Task: estimate the HSE06 result for Ag2HgI4 (I-4).
Answer: calculated maximum bandgap in the neighbourhood of the Fermi energy 2.253 eV and calculated ε(lowest unoccupied) − ε(highest occupied) 2.253 eV
Experiment gives Ag2HgI4 (I-4) a band gap of 2.45 eV (nanostructure, diffuse reflectance).

Q: What does LDA give for a neutral Se vacancy (next to 1 Cd and 3 Zn) in CdZn3Se4 (Pmm2) (32-atom cell, from the pure elements) (remark: doubtful: it includes the strain energy of another functional's geometry)?
A: The formation enthalpy is 3.44 eV.

Q: What does PBEsol give for the (001) surface of WPt2 (Cmcm) (9.0 Å film)?
A: The WF is 5.42 eV.

Q: What does PET-MAD-S 1.6 (machine-learned potential) give for lead cadmium tin selenide (PbCdSnSe3) (#5)?
A: The volume is 26.7 A^3/atom.

Q: What does PBEsol give for strontium bismuth oxide (Sr10Bi4O3) (#139)?
A: The near-Fermi-level density of states (DOS, window half-width ≈ 0.4 eV) is 0.468 states/eV per atom.

Q: What does HSE06 give for intermetallic Ag19AuSn8 (#1)?
A: The near-Fermi-level density of states (DOS, window half-width ≈ 0.4 eV) is 0.263 states/eV per atom.

Task: estimate the LDA result for the Ba4N2HBr (11-20) surface (#166) (8.0 Å thick layer).
Answer: valence band maximum below the vacuum level 1.84 eV

Task: estimate the r2SCAN result for Ga incorporated on the Zn sublattice (site 2 of 4) in beryllium zinc telluride (BeZn7Te8) (#38) (1 out of 14).
Answer: substitution energy E_sub 1.23 eV